Simulation summary

When thortveitite-type yttrium disilicate is calculated with r2SCAN+rVV10, the shear modulus is 61 GPa and the Young's modulus is 162 GPa. Experiment gives it a shear modulus of 65 GPa and a Young's modulus of 188 GPa (beta (type C), ceramic, 300 K, nanoindentation).
When rock salt cobalt(II) oxide is calculated with r2SCAN meta-GGA, the shear modulus is 69 GPa and the Young's modulus is 185 GPa. As measured, it has a shear modulus of 71.3 GPa (298 K) and a Young's modulus of 186 GPa (cubic, polycrystal, 293 K, isotropic average from single-crystal data).
When CsScZr₂N₄ (space group R3̄m, no. 166) is calculated with r2SCAN meta-GGA, the shear modulus is 84 GPa and the Young's modulus is 212 GPa.
When YCu₄Be (space group P6̄m2, no. 187) is calculated with r2SCAN meta-GGA, the shear modulus is 44.8 GPa and the Young's modulus is 119 GPa.
We ran r2SCAN meta-GGA on CsSrRu₄As₄ (space group P4/nmm, no. 129) and found that its shear modulus is 32 GPa and its Young's modulus is 82 GPa.
We ran r2SCAN meta-GGA on CsHfAsS (space group P2₁/m, no. 11) and found that its shear modulus is 31 GPa and its Young's modulus is 76 GPa.
When Pr₂TeSe₂ (space group I4̄2d, no. 122) is calculated with r2SCAN+rVV10, the shear modulus is 31 GPa and the Young's modulus is 79 GPa.
We ran r2SCAN meta-GGA on Cr₂B₂P (space group C2/m, no. 12) and found that its shear modulus is 76 GPa and its Young's modulus is 187 GPa.
We ran r2SCAN meta-GGA on KNaThIn₂Pb₃ (space group Pmm2, no. 25) and found that its shear modulus is 19 GPa and its Young's modulus is 49 GPa.
When Na2NbSbO6 (space group R-3) is calculated with r2SCAN meta-GGA, the shear modulus is 43 GPa and the Young's modulus is 111 GPa.
We ran r2SCAN+U on Mo₂O₃ (molybdenum(III) oxide) (space group Pbcn, no. 60) and found that its shear modulus is 61 GPa and its Young's modulus is 167 GPa.
We ran r2SCAN meta-GGA on KCuZnTiSe₃S (space group P1, no. 1) and found that its shear modulus is 9 GPa and its Young's modulus is 24 GPa.
When HfTaB₄ (space group R3̄m, no. 166) is calculated with r2SCAN meta-GGA, the shear modulus is 249 GPa and the Young's modulus is 574 GPa.
We ran r2SCAN+rVV10 on NaLiSn₂N₂ (space group Pm, no. 6) and found that its shear modulus is 32 GPa and its Young's modulus is 81 GPa.
We ran r2SCAN+rVV10 on BaScPt₃ (space group P3̄m1, no. 164) and found that its shear modulus is 34 GPa and its Young's modulus is 92 GPa.
We ran r2SCAN meta-GGA on Cu₂ZnSnSe₂S₂ (space group Fmm2, no. 42) and found that its shear modulus is 29 GPa and its Young's modulus is 77 GPa.
We ran r2SCAN meta-GGA on RhPd3Si2 (space group P-62m) and found that its shear modulus is 49 GPa and its Young's modulus is 136 GPa.
We ran r2SCAN meta-GGA on Cu₆Si (space group Cmcm, no. 63) and found that its shear modulus is 61 GPa and its Young's modulus is 162 GPa.
We ran r2SCAN+U on AlV₂O₄ (space group Pmma, no. 51) and found that its shear modulus is 95 GPa and its Young's modulus is 244 GPa.
When Rb₂MgH₄ (space group Pnma, no. 62) is calculated with r2SCAN meta-GGA, the shear modulus is 7 GPa and the Young's modulus is 19 GPa.
When Cs₄IrSi₂₂ (space group P4₂/mmc, no. 131) is calculated with r2SCAN meta-GGA, the shear modulus is 52 GPa and the Young's modulus is 124 GPa.
We ran r2SCAN meta-GGA on Cu₆IrO₈ (space group P1̄, no. 2) and found that its shear modulus is 43 GPa and its Young's modulus is 115 GPa.
We ran r2SCAN+rVV10 on Sr₆Mg₂As₂Te₅ (space group R3̄m, no. 166) and found that its shear modulus is 27 GPa and its Young's modulus is 67 GPa.
When Gd₄LuSc₃O₁₂ (space group P1̄, no. 2) is calculated with r2SCAN meta-GGA, the shear modulus is 65 GPa and the Young's modulus is 172 GPa.
When Li₈Th₃ZrTe₁₂ (space group C2, no. 5) is calculated with r2SCAN meta-GGA, the shear modulus is 15 GPa and the Young's modulus is 38 GPa.
We ran r2SCAN+rVV10 on La₂₁As₁₆Te₈ (space group P3̄m1, no. 164) and found that its shear modulus is 27 GPa and its Young's modulus is 68 GPa.
We ran r2SCAN+rVV10 on SrZnTe₂ (space group Pnma, no. 62) and found that its shear modulus is 19 GPa and its Young's modulus is 48 GPa.
We ran r2SCAN meta-GGA on NiIrP₆ (space group C2/m, no. 12) and found that its shear modulus is 98 GPa and its Young's modulus is 241 GPa.
When Ti₃Ir₄Al (space group I4/mmm, no. 139) is calculated with r2SCAN meta-GGA, the shear modulus is 108 GPa and the Young's modulus is 283 GPa.
We ran r2SCAN meta-GGA on Ba₂VReO₈ (space group I4̄, no. 82) and found that its shear modulus is 23 GPa and its Young's modulus is 62 GPa.
When Li₄Sn (space group R3̄m, no. 166) is calculated with r2SCAN+rVV10, the shear modulus is 16 GPa and the Young's modulus is 40 GPa.
We ran r2SCAN+rVV10 on Zn₂Mo₃O₈ (space group P6₃mc, no. 186) and found that its shear modulus is 75 GPa and its Young's modulus is 200 GPa.